Q: What does HSE06 give for Cs₃NbO₄ in Imm2, orthorhombic (-1.5% equibiaxial strain in (001))?
A: The distance from cesium to the furthest atom in its first coordination sphere is 3.063 Å and the lattice strain Δd/d0 of the (001) planes is 1.035 %.

Q: What does HSE06 give for SrIrIn in Pnma, orthorhombic?
A: The formation energy from the elements is -0.39 eV atom⁻¹.

Task: estimate the TM result for HfZrCo₂Cu₂Zn₂ in P4̄m2, tetragonal.
Answer: total magnetic moment per atom 0.30 μ_B/atom

Experimentally, unstrained InSb (F-43m) has a volume of 33.98 Å³/atom (diffraction).
Task: estimate the PBEsol result for zinc-blende InSb in F4̄3m, cubic (-0.8% equibiaxial strain in (110)).
Answer: volume per atom 33.9 Å³/atom

Q: What does PBEsol give for CaPdCuGa₂ in I4̄m2, tetragonal (at 2.5 GPa) (remark: doubtful: it relaxed to a cell whose proportions differ from the given one's by over 8%)?
A: The volume per atom is 17.4 Å³/atom.

Task: estimate the HSE06 result for MgY2Ni4Si3 in P-4m2 (+1% biaxial strain in the (110) plane).
Answer: density of states N(E) averaged over approximately EF ± 0.2 eV 0.394 states/eV per atom

Task: estimate the TASK result for EuFCl in P4/nmm.
Answer: calculated energy gap 1.31 eV

Q: What does rVV10 give for 1T-PtS₂ (sheared by +6.75% between the [112̄0] and [0001] axes) (remark: doubtful: the gap is so narrow that the bands may be inverted)?
A: The hole conductivity effective mass (directional harmonic mean) is 0.710 m0.